Simulation summary

SiTi [Fm3̄m, #225]
functional: GGA-PBEsol
volume per atom: 16 Å^3/atom

Mn₆Rb₂O₁₃ [C2/m, #12]
functional: PBE+U
volume per atom: 13 Å^3/atom

β′-ZnAg [Pm3̄m, #221]
functional: PET-OMAD-S (machine-learned potential)
volume per atom: 15 Å^3/atom
measured: volume = 15.72 Å³/atom (diffraction)

Ba₂Sb₂O₅ [P2₁/c, #14], (001) biaxial strain, ε = +2%
functional: CHGNet 0.3.0 (machine-learned potential)
volume per atom: 20 Å^3/atom

Ge₃Si₃N₈ [Pm, #6], (100) biaxial strain, ε = +1.5%
functional: PET-OMat-S (machine-learned potential)
volume per atom: 12 Å^3/atom

CO₂ [Ima2, #46]
functional: GGA-PBEsol
volume per atom: 9 Å^3/atom
measured: CO2 (Pa-3): volume = 14.82 Å³/atom (150 K, diffraction)

SnSi₇C₈ [P3m1, #156]
functional: MACE-MPA-0 (machine-learned potential)
volume per atom: 11 Å^3/atom

hexagonal NiSe [P6₃/mmc, #194], (112̄0) biaxial strain, ε = +1%
functional: LDA
volume per atom: 14 Å^3/atom
measured: unstrained NiSe (P63/mmc): volume = 15.55 Å³/atom (diffraction)

SbNiS₃ [C2/m, #12], at a pressure of 1.5 GPa
functional: r2SCAN+rVV10
volume per atom: 19 Å^3/atom

Sn6S5Se [Amm2], at 1 GPa
functional: PET-MAD-S 1.6 (machine-learned potential)
volume per atom: 24 Å^3/atom

ZnMg₂O₃ [P3̄m1, #164], (0001) biaxial strain, ε = +1.5%
functional: rigid-ion Morse (force field)
volume per atom: 10 Å^3/atom

Zn₂Hg₂Cd₃Te₇ [R3m, #160], (0001) biaxial strain, ε = +2.25%
functional: PW91
volume per atom: 35 Å^3/atom

TiTaSi2 [P-6m2], -1.2% uniaxial strain along [001]
functional: MACE-MPA-0 (machine-learned potential)
volume per atom: 15 Å^3/atom

MgGeN₂ [P3m1, #156], ε_[0001] = -0.8%, uniaxial
functional: r2SCAN+D3(BJ)
volume per atom: 12 Å^3/atom

trigonal Se [P3₂21, #154], (0001) biaxial strain, ε = -0.5%
functional: PBE+D3(BJ)
volume per atom: 24 Å^3/atom
measured: unstrained Se (P3121): volume = 27.26 Å³/atom (diffraction)

tetragonal CuI, ε_[110] = -1%, uniaxial
functional: PET-OMAD-S+D3(BJ) (machine-learned potential)
volume per atom: 23 Å^3/atom
measured: unstrained CuI (F-43m): volume = 27.74 Å³/atom (diffraction)

FeNi [Pm-3m]
functional: GGA-PBEsol
volume per atom: 11 Å^3/atom
measured: FeNi (P4/mmm): volume = 11.49 Å³/atom (diffraction)

Co2Ag [I4/mmm], -3.6% biaxial strain in the (001) plane
functional: GGA-PBEsol
volume per atom: 12 Å^3/atom

NaLiSe [F-43m], -2.25% biaxial strain in the (001) plane
functional: PET-OMAD-S+D3(BJ) (machine-learned potential)
volume per atom: 20 Å^3/atom

ε-FeSi [P2₁3, #198], (111) biaxial strain, ε = -2%
functional: r2SCAN+rVV10
volume per atom: 10 Å^3/atom

Zn₂NCl [P3m1, #156], (0001) biaxial strain, ε = +1%
functional: PBE+D3(BJ)
volume per atom: 17 Å^3/atom

GaCuSeTe [Cc, #9]
functional: PET-OMAD-S (machine-learned potential)
volume per atom: 24 Å^3/atom

MoSSe [P3m1, #156]
functional: GFN1-xTB (tight binding)
remark: doubtful: it relaxed to a cell whose proportions differ from the given one's by over 8%
volume per atom: 19 Å^3/atom

orthorhombic perovskite MnLaO₃, (001) biaxial strain, ε = -0.8%
functional: r²SCAN
volume per atom: 12 Å^3/atom
measured: unstrained MnLaO3 (Pnma): volume = 12.24 Å³/atom (diffraction)

HfZr₂S₆ [I4/mmm, #139], at a pressure of 6 GPa
functional: PET-OMAD-S (machine-learned potential)
volume per atom: 19 Å^3/atom

Fe₂CsSiAs [I4mm, #107], ↑↓↑↓ spin stacking of (001) planes
functional: GGA-PBEsol
volume per atom: 21 Å^3/atom

Cd2HgTe3 [C222]
functional: MACE-MPA-0 (machine-learned potential)
volume per atom: 37 Å^3/atom

GeSb₂S₂Te₂ [R3m, #160], at a pressure of 2 GPa
functional: LDA
volume per atom: 24 Å^3/atom

CdS [P3m1], +1.5% biaxial strain in the (0001) plane
functional: Stillinger-Weber (force field)
volume per atom: 25 Å^3/atom
measured: unstrained CdS (F-43m): volume = 24.81 Å³/atom (diffraction)

NiCo₂Si₆ [I4/mmm, #139], (001) biaxial strain, ε = -2%
functional: GGA-PBEsol
volume per atom: 12 Å^3/atom

rock-salt RbCl [Fm3̄m, #225]
functional: GGA-PBEsol
volume per atom: 35 Å^3/atom
measured: volume = 35.60 Å³/atom (diffraction)

Al₂CuTi₂ [R3m, #160]
functional: GGA-PBEsol
volume per atom: 15 Å^3/atom